r2SCAN+U run on FeV₃O₈ (P1̄) finished: gap slope with pressure = -15.9 meV/GPa, computed gap slope with log volume = 2.58 eV, computed least direct gap slope with log volume = 2.19 eV, log moment slope with log volume = 0.23, hydrostatic bulk modulus = 162 GPa
DFT-r2SCAN run on MgCoCrS4 (Imma) finished: gap slope with pressure = -8.1 meV/GPa, computed gap slope with log volume = 0.77 eV, computed least direct gap slope with log volume = 1.23 eV, log moment slope with log volume = 0.36, hydrostatic bulk modulus = 95.2 GPa
DFT-r2SCAN run on Y₃MnGaS₇ (P6₃) finished: gap slope with pressure = -28.8 meV/GPa, computed gap slope with log volume = 1.79 eV, computed least direct gap slope with log volume = 1.65 eV, log moment slope with log volume = 0.15, hydrostatic bulk modulus = 62.1 GPa
DFT-r2SCAN run on BaCaAgF7 (P21/c) finished: gap slope with pressure = -7.5 meV/GPa, computed gap slope with log volume = 0.37 eV, computed least direct gap slope with log volume = 0.32 eV, log moment slope with log volume = 0.08, hydrostatic bulk modulus = 50.1 GPa
r2SCAN+U run on Li₂AlCrO₄ (P2/m) finished: gap slope with pressure = 8.1 meV/GPa, computed gap slope with log volume = -1.15 eV, computed least direct gap slope with log volume = -1.64 eV, log moment slope with log volume = 0.14, hydrostatic bulk modulus = 143 GPa
DFT-r2SCAN run on SrMg₃SnN₄ (Cm) finished: gap slope with pressure = 31.6 meV/GPa, computed gap slope with log volume = -3.35 eV, computed least direct gap slope with log volume = -3.45 eV, hydrostatic bulk modulus = 106 GPa
DFT-r2SCAN run on ZnBeSe2 (Pmc21) finished: gap slope with pressure = 59.2 meV/GPa, computed gap slope with log volume = -4.23 eV, computed least direct gap slope with log volume = -4.23 eV, hydrostatic bulk modulus = 71.5 GPa
r2SCAN+rVV10 run on La₂GeS₅ (P2₁/c) finished: gap slope with pressure = 37.2 meV/GPa, computed gap slope with log volume = -2.24 eV, computed least direct gap slope with log volume = -0.79 eV, hydrostatic bulk modulus = 60.2 GPa
r2SCAN+rVV10 run on SrCaMgBi₂ (Cmc2₁) finished: gap slope with pressure = -116 meV/GPa, computed gap slope with log volume = 3.84 eV, hydrostatic bulk modulus = 33.1 GPa
DFT-r2SCAN run on AgZnScF₆ (P3̄1c) finished: gap slope with pressure = -57.7 meV/GPa, computed gap slope with log volume = 2.46 eV, computed least direct gap slope with log volume = 2.29 eV, hydrostatic bulk modulus = 42.6 GPa
DFT-r2SCAN run on CuRhF₆ (P3̄1c) finished: gap slope with pressure = 14.7 meV/GPa, computed gap slope with log volume = -1.06 eV, computed least direct gap slope with log volume = -1.19 eV, log moment slope with log volume = 0.02, hydrostatic bulk modulus = 72.1 GPa
DFT-r2SCAN run on SrPd(SO₄)₂ (R3̄) finished: gap slope with pressure = 4.9 meV/GPa, computed gap slope with log volume = -0.32 eV, computed least direct gap slope with log volume = -0.38 eV, log moment slope with log volume = 0.01, hydrostatic bulk modulus = 65.6 GPa
r2SCAN+rVV10 run on Cs₄PdP₂S₈ (P1̄) finished: gap slope with pressure = 10.0 meV/GPa, computed gap slope with log volume = -0.15 eV, computed least direct gap slope with log volume = 0.26 eV, hydrostatic bulk modulus = 14.9 GPa
DFT-r2SCAN run on stannite-type CuZn₂InSe₄ finished: gap slope with pressure = 57.5 meV/GPa, computed gap slope with log volume = -3.65 eV, computed least direct gap slope with log volume = -3.65 eV, hydrostatic bulk modulus = 63.5 GPa
r2SCAN+rVV10 run on orthorhombic Sb₂Se₃ finished: gap slope with pressure = -88.0 meV/GPa, computed gap slope with log volume = 1.47 eV, computed least direct gap slope with log volume = 1.47 eV, hydrostatic bulk modulus = 16.8 GPa; vs measured: pressure slope of the gap = -140 meV/GPa, bulk modulus = 30 GPa (powder, pressure-volume equation of state)
r2SCAN+rVV10 run on defect chalcopyrite CdIn2Se4 (I-4) finished: gap slope with pressure = -5.1 meV/GPa, computed gap slope with log volume = 0.17 eV, computed least direct gap slope with log volume = 0.17 eV, hydrostatic bulk modulus = 33.5 GPa
DFT-r2SCAN run on picromerite (K₂Mg(SO₄)₂·6H₂O) finished: gap slope with pressure = 164 meV/GPa, computed gap slope with log volume = -4.42 eV, computed least direct gap slope with log volume = -4.40 eV, hydrostatic bulk modulus = 27.0 GPa
r2SCAN+rVV10 run on EuPSe₃ (P2₁/c) finished: gap slope with pressure = -23.8 meV/GPa, computed gap slope with log volume = 0.84 eV, computed least direct gap slope with log volume = 0.77 eV, log moment slope with log volume = 0.01, hydrostatic bulk modulus = 35.5 GPa
r2SCAN+rVV10 run on spinel Y₂CdS₄ (Fd3̄m) finished: gap slope with pressure = -12.5 meV/GPa, computed gap slope with log volume = 0.88 eV, computed least direct gap slope with log volume = 0.88 eV, hydrostatic bulk modulus = 70.1 GPa
r2SCAN+rVV10 run on C₁₂H₁₅BrN₂O₂ (P2₁/m) finished: gap slope with pressure = -49.6 meV/GPa, computed gap slope with log volume = 0.65 eV, computed least direct gap slope with log volume = 0.61 eV, hydrostatic bulk modulus = 13.0 GPa
r2SCAN+rVV10 run on MgSb₄Se₇ (P3̄m1) finished: gap slope with pressure = -120 meV/GPa, computed gap slope with log volume = 4.09 eV, computed least direct gap slope with log volume = 4.09 eV, hydrostatic bulk modulus = 34.0 GPa
r2SCAN+rVV10 run on Re₂O₅(SO₄)₂ (Pba2) finished: gap slope with pressure = -5.6 meV/GPa, computed gap slope with log volume = 0.11 eV, computed least direct gap slope with log volume = 0.11 eV, hydrostatic bulk modulus = 20.4 GPa
DFT-r2SCAN run on WO₂(SeO₃) (Cc) finished: gap slope with pressure = -46.2 meV/GPa, computed gap slope with log volume = 1.98 eV, computed least direct gap slope with log volume = 1.81 eV, hydrostatic bulk modulus = 42.9 GPa
r2SCAN+U run on ZnMnF4 (Pnc2) finished: gap slope with pressure = -5.6 meV/GPa, computed gap slope with log volume = 0.52 eV, computed least direct gap slope with log volume = 0.69 eV, log moment slope with log volume = 0.04, hydrostatic bulk modulus = 93.8 GPa
r2SCAN+rVV10 run on Sb₂Te₂S (Pnma) finished: gap slope with pressure = -208 meV/GPa, computed gap slope with log volume = 3.76 eV, computed least direct gap slope with log volume = 3.22 eV, hydrostatic bulk modulus = 18.0 GPa
DFT-r2SCAN run on SrBi₂ZrO₆ (R3) finished: gap slope with pressure = -7.1 meV/GPa, computed gap slope with log volume = 0.39 eV, computed least direct gap slope with log volume = 1.16 eV, hydrostatic bulk modulus = 55.9 GPa
DFT-r2SCAN run on SrGaF₅ (C2/c) finished: gap slope with pressure = 73.3 meV/GPa, computed gap slope with log volume = -5.04 eV, computed least direct gap slope with log volume = -5.04 eV, hydrostatic bulk modulus = 68.8 GPa
r2SCAN+rVV10 run on C8H14O4 (P1) finished: gap slope with pressure = -57.5 meV/GPa, computed gap slope with log volume = 0.68 eV, computed least direct gap slope with log volume = 0.43 eV, hydrostatic bulk modulus = 11.9 GPa
DFT-r2SCAN run on Ba₃Ga₂HfO₈ (P3̄m1) finished: gap slope with pressure = 59.1 meV/GPa, computed gap slope with log volume = -6.31 eV, computed least direct gap slope with log volume = -5.86 eV, hydrostatic bulk modulus = 107 GPa
DFT-r2SCAN run on Mg2PSe (R3m) finished: gap slope with pressure = 32.0 meV/GPa, computed gap slope with log volume = -2.16 eV, computed least direct gap slope with log volume = -2.16 eV, hydrostatic bulk modulus = 67.3 GPa
r2SCAN+rVV10 run on BaCa2ZnSe4 (Cmcm) finished: gap slope with pressure = -34.8 meV/GPa, computed gap slope with log volume = 1.68 eV, computed least direct gap slope with log volume = 1.46 eV, hydrostatic bulk modulus = 48.2 GPa
r2SCAN+rVV10 run on cubic K₂TeBr₆ finished: gap slope with pressure = -131 meV/GPa, computed gap slope with log volume = 2.26 eV, computed least direct gap slope with log volume = 1.15 eV, hydrostatic bulk modulus = 17.3 GPa